| Formula | Symmetry | System | Method | Result | experimental value |
|---|---|---|---|---|---|
| LiIn2AlCl6 | Fm-3m | - | SevenNet-0 (machine-learned potential) | heat of formation -1.36 eV/atom | - |
| SrCa<sub>2</sub>Tl<sub>2</sub>As<sub>4</sub> | C2/m | - | WC | calculated energy gap 0.00 eV | - |
| RbSnH<sub>2</sub> | C2 | - | r²SCAN | heat of formation -0.15 eV/atom | - |
| Mg<sub>4</sub>NbS<sub>4</sub>O | Cm | - | HSE06 | calculated energy gap 0.00 eV | - |
| WHfMo2S8 | P-6m2 | - | HSEsol+SOC | calculated energy gap 0.00 eV | - |
| orthorhombic BaNi<sub>2</sub>P<sub>4</sub> | - | - | AM05 | heat of formation -0.73 eV/atom | - |
| FeB | Cmcm | -1.2% biaxial strain in the (001) plane | MACE-MPA-0 (machine-learned potential) | volume per atom 7.7 Å3/atom | unstrained FeB (Pnma): volume = 8.23 Å³/atom (300 K, diffraction) |
| In<sub>2</sub>O<sub>3</sub> | R-3 | +0.75% shear strain between [11-20] and [1-100] | r²SCAN | ΔE vs. the undeformed cell 0.186 meV per atom; τ 0.591 GPa | - |